Calculated properties

crystal & symmetry & theory & result & expt. \\
\hline
VCrF$_6$ & R$\bar{3}$, rhombohedral & r2SCAN+U & theoretical density 3.75 g/cc; signed distance to the hull of all other phases (positive above) -2 meV per atom & - \\
HgTi & P4/mmm, tetragonal & GGA-PBE & bulk modulus B 104 GPa & - \\
Ir$_4$Zr$_4$Si$_7$ & I4/mmm, tetragonal & r²SCAN & theoretical density 9.43 g/cc; signed distance to the hull of all other phases (positive above) 58 meV per atom; cohesive energy per atom 6.51 eV per atom; D(E$_F$) 0.37 per eV per atom & - \\
V$_3$NF$_3$ & P$\bar{4}$m2, tetragonal & r2SCAN+U & heat of formation -1.93 eV per atom & - \\
Mo$_2$Cs$_3$F$_9$ & R3m, rhombohedral & r²SCAN & highest magnetic moment on any atom 1.10 μ_B; magnetic polarization J 0.00 T; FM stabilisation energy against the most favourable competing order -223 meV per magnetic atom & - \\
ScFeC2 & P4/nmm & r²SCAN & mean atomic volume 10.4 Å3/atom & - \\
CdBiO$_2$Br & I4mm, tetragonal & r2SCAN+rVV10 & heat of formation -1.27 eV per atom & - \\
LiTl2FeCl6 & R-3m & r2SCAN+U+rVV10 & theoretical bandgap energy 2.11 eV & - \\
IrTa$_6$Si$_2$ & I4/mcm, tetragonal & GGA-PBE & heat of formation -0.53 eV per atom & - \\
NaVCl3 & P6322 & GGA-PBE & highest magnetic moment on any atom 2.27 μ_B; magnetic polarization J 0.00 T; FM stabilisation energy against the most favourable competing order -198 meV per magnetic atom & - \\
tetragonal iron(II) molybdate & I4$_{1}$md & r2SCAN+U & theoretical density 5.47 g/cc; signed distance to the hull of all other phases (positive above) 25 meV per atom & FeMoO4 (β (MnMoO4 type, monoclinic), C2/m): density 4.368 g/cm³ (X-ray density) \\
PdSr$_2$LiH$_5$ & Pmmm, orthorhombic & HSE & mean atomic volume 12.5 Å3/atom & - \\
ReSeI & I$\bar{4}$m2, tetragonal & optB86b-vdW & net spin moment 0.00 μ_B/atom & - \\
Ta$_2$PbO$_6$ & C2/c, monoclinic & GGA-PBE & net spin moment 0.00 μ_B/atom & - \\
Ta$_2$NiBa$_3$O$_9$ & P$\bar{3}$m1, trigonal & r2SCAN+U & mean atomic volume 13.6 Å3/atom & volume 13.53 Å³/atom (diffraction) \\
AuPt$_4$Ba & P$\bar{6}$m2, hexagonal & r²SCAN & net spin moment 0.00 μ_B/atom & - \\